First-principles data

1. HfSn3O8 (hafnium tin oxide) (Immm), point defect H(i)⁰, 24-atom cell, μi = μi(pure element): mBEEF (remark: doubtful: the cell isn't fully relaxed) E_f 1.75 eV
2. Y-Pt-Sn compound Y2Pt2Sn (P4/mbm): DFT (PBEsol) a 7.624 Å, c-axis lattice parameter 3.679 Å
3. LiBaAlF6 (lithium barium aluminum fluoride) (P312): DD-RSH-CAM calculated widest DOS gap near the Fermi level EF 13.47 eV, calculated gap between the highest occupied and lowest unoccupied levels 13.47 eV
4. Mg-V-Rh compound MgV2Rh3 (P4/mmm): optB88-vdW (remark: doubtful: it includes the strain energy of another functional's geometry) enthalpy of formation -0.39 eV/atom
5. CuAl2-type Ta2Ni, point defect Li(Ni), 1/8 substitution: MS0 electronic DOS in a window of about ±0.4 eV centered on the Fermi energy 0.931 states/eV per atom
6. tsumgallite (HGaO2), (010) surface plane, t_film = 4.5 Å: hybrid DFT (HSE06) calculated energy gap 4.65 eV; vs expt.: HGaO2 (Pnma): band gap = 4.9 eV (nanostructure, UV-vis absorption)
7. Cs4SnPb3Br12 (cesium tin lead bromide) (I4/m): TPSS (remark: doubtful: it includes the strain energy of another functional's geometry) ΔH_mix relative to CsPbBr3 (P4/mbm) and CsSnBr3 (P4/mbm) 0.914 meV per atom
8. SrCaNi3 (P3m1), (11-20) surface, 6.0 Å film: WC (remark: doubtful: it includes the strain energy of another functional's geometry) surface energy per unit area 1.32 J/m²
9. CaAuIn2 (Cmcm): DFT (r2SCAN) a 4.595 Å, cell parameter along the b axis 10.85 Å, c-axis lattice parameter 7.589 Å; vs expt.: a = 4.564, b = 10.748, c = 7.597 Å (single crystal, single-crystal X-ray diffraction, on the paper's own axes)
10. CaCO3-IIIb (P-1), (010) surface, 12.1 Å film: DFT (PBEsol) surface energy per unit area 0.43 J/m²; vs expt.: CaCO3 (R-3c): surface energy = 0.23 J/m² (single crystal, 298 K)
11. HfZrO4 (hafnium zirconium oxide) (I4_1/a), point defect H(i)⁰, supercell size: 24 atoms: DFT (r2SCAN) maximum host-atom displacement 0.501 Å
12. Ti-Mo-Cu compound Ti6MoCu (I4/mmm): DFT (r2SCAN) a 4.321 Å, c-axis lattice parameter 13.77 Å
13. La-Bi compound LaBi3 (I4/mmm), (100) surface plane, t_film = 11.8 Å: TM electronic DOS in a window of about ±0.2 eV centered on the Fermi energy 0.585 states/eV per atom
14. güggenite (MgCu2O3): DFT (LDA) (remark: doubtful: it includes the strain energy of another functional's geometry) enthalpy of formation -1.52 eV/atom
15. Zr4N4BrClI2 (Fmm2): BEEF-vdW (remark: doubtful: it includes the strain energy of another functional's geometry) ΔH_mix relative to Zr2N2BrI (Pmm2) and Zr2N2ClI (Pmm2) -0.251 meV per atom
16. Hf-Zr-Ga compound HfZrGa6 (P4/mmm): WC electronic DOS in a window of about ±0.4 eV centered on the Fermi energy 0.402 states/eV per atom
17. LaCrS3 (lanthanum chromium sulfide) (Pnma), (001) surface plane, t_film = 13.0 Å: DFT (PBEsol) largest local magnetic moment (spin contribution) 2.763 μ_B
18. Mn-Fe-Pd-Co compound Mn2FePdCo2 (P4mm): r2SCAN+rVV10 net spin moment 2.33 μB per atom
19. Ba-Ca-Sn compound BaCaSn (Pnma), (010) surface plane, t_film = 7.9 Å: HISS calculated minimum direct band gap 0.420 eV
20. KRh2As2 (potassium rhodium arsenide) (I4/mmm), (101) surface plane, t_film = 11.4 Å: DFT (PBEsol) electronic DOS in a window of about ±0.2 eV centered on the Fermi energy 0.473 states/eV per atom
21. Ag3PTe4 (Pmn2_1): DFT (LDA) (remark: doubtful: it includes the strain energy of another functional's geometry) enthalpy of formation 0.12 eV/atom
22. Co-Al compound CoAl5 (P-3m1), (10-10) surface plane, t_film = 7.3 Å: DFT (r2SCAN) net spin moment 0.23 μB per atom
23. K3Cl2I (P-3m1): HLE16 mean electronic dielectric constant ε∞ 2.074, long-wavelength index of refraction (isotropic average) 1.440, birefringence (ne − no) -0.008
24. Zr2TaSi2 (zirconium tantalum silicide) (P4/mbm), (100) surface plane, t_film = 17.1 Å: r2SCAN+SOC work function Φ 3.71 eV
25. Ag5Se4 (silver selenide) (I4/m): DFT (PBEsol) electronic DOS in a window of about ±0.2 eV centered on the Fermi energy 0.472 states/eV per atom, GH 5.93 GPa, aggregate Young's modulus Y (VRH) 17.12 GPa, elastic tensor component C11 56.25 GPa, elastic tensor component C12 46.29 GPa, elastic tensor component C13 47.08 GPa
26. SrCuAs (P63/mmc), (11-20) surface, 8.4 Å film: WC (remark: doubtful: it includes the strain energy of another functional's geometry) surface energy per unit area 1.10 J/m²
27. Sr-Au-Zn compound SrAu10Zn2 (P-1), point defect v(Au)⁰ (14-fold site), 26-atom cell, μi = μi(pure element): DFT (PBEsol) E_f 0.54 eV
28. Ag-Al compound Ag2Al (Cm), point defect Al(Ag)⁰ (site 4 of 4), supercell size: 36 atoms: DFT (PBEsol) electronic DOS in a window of about ±0.4 eV centered on the Fermi energy 0.272 states/eV per atom
29. Dy-Cu-Sn compound DyCuSn (P6_3mc), (11-20) surface plane, t_film = 4.5 Å: PET-OMat-S (machine-learned potential) surface energy per unit area 1.11 J/m²
30. GaBNP (Pmc2_1), point defect v(N)⁰, 32-atom cell, μi = μi(pure element): r2SCAN+D3(BJ) (remark: doubtful: it includes the strain energy of another functional's geometry) E_f 2.85 eV
31. Ta-W compound Ta4W5 (I4/mmm), (101) surface plane, t_film = 12.1 Å: DFT (r2SCAN) work function Φ 3.94 eV
32. Ca6IrAg5 (Cmmm), (100) surface, 7.6 Å film: N12 (remark: doubtful: it includes the strain energy of another functional's geometry) surface energy per unit area 0.66 J/m²